{"compound": "iron monoboride (FeB)", "space_group": "Pnma", "system": "up-up-down-down magnetic structure", "method": "PBEsol+SOC", "max. atomic spin moment ms [μB]": 1.010, "largest absolute orbital contribution to an atom's magnetic moment [μB]": 0.042, "energy relative to the FM-initialized state [meV per Fe atom]": 98.49, "lab value": "FeB (Pnma): ordered moment 1.1 μB (for Fe, 4 K, magnetisation)"}
{"compound": "Cr4Al3", "space_group": "I4/mmm", "system": "+1.6% (001) biaxial strain, out-of-plane dimension fixed", "method": "DFT (r2SCAN)", "remark": "doubtful", "net magnetization [μB per atom]": 0.2}
{"compound": "Ni2AuCuIn2", "space_group": "P-6m2", "method": "hybrid DFT (HSE06)", "electronic DOS in a window of about ±0.2 eV centered on the Fermi energy [states/eV per atom]": 0.373}
{"compound": "MnFe3Ni12", "space_group": "P4/mmm", "method": "DFT (PBEsol)", "aggregate shear-wave velocity VS [km/s]": 3.514, "Debye temperature ΘD from the average sound velocity [K]": 529.9}
{"compound": "Mg2LiAlSe4", "space_group": "I-42m", "method": "hybrid DFT (HSE06)", "calculated direct gap Eg,dir [eV]": 3.865, "harmonic mean of the directional hole effective masses [m_0]": 0.671}
{"compound": "Ti4Ru3Cu", "space_group": "Fmmm", "method": "PET-OMAD-S (machine-learned potential)", "enthalpy of formation [eV atom⁻¹]": -0.5}
{"compound": "Hf4Mo", "space_group": "R-3m", "method": "DFT (PBEsol)", "electronic DOS in a window of about ±0.2 eV centered on the Fermi energy [states/eV per atom]": 0.884}
{"compound": "Cu2Ga2S3Te", "space_group": "C2", "method": "hybrid DFT (HSE06)", "calculated direct gap Eg,dir [eV]": 1.837, "harmonic mean of the directional hole effective masses [m_0]": 0.396}
{"compound": "Sb2AlNAs2", "space_group": "P-3m1", "method": "DFT (PBEsol)", "bulk modulus B0 [GPa]": 99}
{"compound": "dry ice (carbon dioxide)", "system": "6 GPa", "method": "DFT-LDA", "harmonic mean of the directional hole effective masses [m_0]": 3.144}
{"compound": "Pd7Cd", "space_group": "Fm-3m", "method": "DFT (r2SCAN)", "G_Hill [GPa]": 46.06, "E_Hill [GPa]": 126.7, "single-crystal elastic constant C11 [GPa]": 203.8, "single-crystal elastic constant C12 [GPa]": 152.9, "single-crystal elastic constant C44 [GPa]": 68.54, "Hill-averaged Poisson ratio": 0.376}
{"compound": "Rb2LiPF6", "space_group": "Fm-3m", "method": "hybrid DFT (HSE06)", "enthalpy of formation [eV atom⁻¹]": -2.5}